Computed values

Formula	Symmetry	System	Functional	Remark	Result	experiment
orthorhombic Sr4SeTe3	Cmmm	-	WC	without LO-TO splitting	maximum zone-center phonon frequency (no LO-TO splitting) 159 cm-1	-
monoclinic Sc2SnSiO7	Cm	-	rigid-ion Morse (force field)	doubtful: it relaxed to a cell whose proportions differ from the given one's by over 8%; without LO-TO splitting	maximum zone-center phonon frequency (no LO-TO splitting) 953 cm-1	-
rhombohedral Ca3SeO6	R-3	-	DFT (r2SCAN)	-	V/N 12.2 Å^3/atom	-
TiWGe	I4mm	-	optB88-vdW	-	bulk modulus 183 GPa	-
B2 FeAl	-	-	rSCAN	-	density of states within about 0.2 eV of the Fermi energy 1.068 states/eV per atom; average vF 3.027 10⁵ m/s; spin polarization near EF -82.72 %; highest spin moment of any atom 0.869 Bohr magnetons	ordered moment = 0 μB (for Fe)
1T-VSe2	P-3m1	+2% uniaxial strain along [0001]	rVV10	-	magnetic moment per atom 0.25 μB per atom	-
YSi2	I4/mmm	-	hybrid DFT (HSE06)	-	ΔHf -0.25 eV atom⁻¹	-
trigonal SrInFeF6	P3m1	-	DFT (r2SCAN)	-	magnetic moment per atom 0.56 μB per atom	-
trigonal HfTiSe3Te	P3m1	-	rVV10	-	C33 43.53 GPa; C44 12.43 GPa; isotropic Poisson ratio (VRH) 0.247	-
Sc2RuPt	P4/mmm	-	SOGGA	-	minimum optical phonon frequency ω_min at the Γ point (imaginary modes negative) 130.0 cm-1	-
BaCa3Ir2Ag2N2	Fmmm	-	hybrid DFT (HSE06)	-	calculated VBM–CBM gap 0.00 eV	-
LiLaAg2	R-3m	-	RPA@r2SCAN	-	ΔHf -0.18 eV atom⁻¹	-
Ba4Hf3O10	I4/mmm	at 2 GPa	OFR2	-	calculated direct band gap 3.830 eV	-
cubic LiScNiGe	F-43m	fixed LiScNiSi cell	DFT (PBEsol)	-	highest spin moment of any atom 0.000 Bohr magnetons	-
orthorhombic VNiIrPt	Pmmm	-	DFT (r2SCAN)	doubtful	G_VRH 139.5 GPa; VRH-averaged elastic modulus E 356.6 GPa; isotropic Poisson ratio (VRH) 0.278; longitudinal sound speed in the polycrystalline material 5.401 km/s; isotropic aggregate VS 2.993 km/s; θD from the mean sound velocity 419.5 K	-
LuAu5	F-43m	-	DFT (r2SCAN)	-	minimum optical phonon frequency ω_min at the Γ point (imaginary modes negative) -29.63 cm-1	-
Al4N2PAs	I-42m	-	hybrid DFT (HSE06)	-	minimum optical phonon frequency ω_min at the Γ point (imaginary modes negative) 175.9 cm-1	-
tetragonal TaMo7	P4/mmm	-	EAM (force field)	-	minimum optical phonon frequency ω_min at the Γ point (imaginary modes negative) 131.3 cm-1	-
tetragonal CsRbK4Te2H2	I4/mmm	-4.5% [110] uniaxial strain	DFT (LDA)	-	V/N 29.6 Å^3/atom	-
monoclinic In2Ga2AsSb3	Pm	-	DFT (PBEsol)	-	bulk modulus 49 GPa	-
triclinic Ba2Te2SeS	P1	(001)-plane biaxial strain: -2.4%	MS0	-	⟨σ∥⟩ (tension positive) -1.613 GPa	-
tetragonal Y3AgAuIn	I4/mmm	-	hybrid DFT (HSE06)	-	density of states within about 0.4 eV of the Fermi energy 0.509 states/eV per atom; maximum phonon frequency at Γ (simulation cell) 174.1 cm-1; ΔE_mix vs. P4/mmm Y3Ag2In and P4/mmm Y3Au2In -3.700 meV atom⁻¹	-
rhombohedral ZnGaSbTe	R3m	-	PET-MAD-S 1.6 (machine-learned potential)	-	C44 22.87 GPa; isotropic Poisson ratio (VRH) 0.262; longitudinal sound speed in the polycrystalline material 3.814 km/s; isotropic aggregate VS 2.166 km/s; θD from the mean sound velocity 233.7 K	-
HfTaTi3Ir	R3m	-	PBEsol+DMFT	-	maximum dynamically screened moment of a d shell in the paramagnetic state 0.128 Bohr magnetons; largest instantaneous d-shell moment m_inst 1.620 Bohr magnetons; quasiparticle mass renormalization 1.112	-